Ca12Ti11Sn(BO3)24 in P-1 was studied in r²SCAN, where its calculated band gap equals 3.59 eV.

zinc-blende ZnS was studied in DD-r2SCANH with spin-orbit coupling, where its calculated band gap equals 3.91 eV. As measured, it has a band gap of 3.7 eV (295 K, optical transmission).